RbSm3F10 (Fm-3m): calculated and measured properties

Volume. Calculations give 14.94 Å³/atom with r2SCAN meta-GGA. Experiment gives 14.89 Å³/atom (293 K, diffraction).